formula & space group & system & functional & remark & result & expt. \\
\hline
Si2CN4 & Aea2 & +2.4% uniaxial strain along [100] & DFT-PBEsol & - & lowest zone-center optical phonon frequency (negative if imaginary) 99.32 cm⁻¹ & - \\
orthorhombic MnReGa$_{2}$Si$_{2}$ & No. 74 & - & DFT-r2SCAN & - & average nearest-neighbor distance around Mn (CN = 14) 2.741 angstrom & - \\
rock-salt SnSb & - & - & DFT-r2SCAN & doubtful & v$_{L}$ (polycrystal) 3.954 km/s; aggregate shear-wave velocity V$_{S}$ 2.322 km/s; θ$_{D}$ from the mean sound velocity 249.8 K & SnSb (rhombohedral, incommensurately modulated superlattice, R-3m): Debye temperature 208 K (calorimetric, specific heat) \\
orthorhombic PdAu$_{2}$Ga & No. 69 & - & PET-OMat-S (machine-learned potential) & - & mean atomic volume 16.7 Å³ per atom & - \\
MoWB & Cmcm & - & DFT-HSE06 & - & lowest zone-center optical phonon frequency (negative if imaginary) 142.6 cm⁻¹ & - \\
Cu2Ga2SO3 & Cm & - & DFT-r2SCAN & without LO-TO splitting & highest-frequency Γ mode without LO–TO splitting 642 cm⁻¹ & - \\
cubic Hg$_{3}$Te$_{2}$Cl$_{2}$ & No. 199 & - & DFT-HSE06 & - & computed min. direct gap 2.888 eV & smallest direct gap 2.82 eV (295 K, absorption edge) \\
trigonal SnGe$_{7}$C$_{4}$ & No. 156 & - & DFT-r2SCAN & - & lowest zone-center optical phonon frequency (negative if imaginary) 45.33 cm⁻¹ & - \\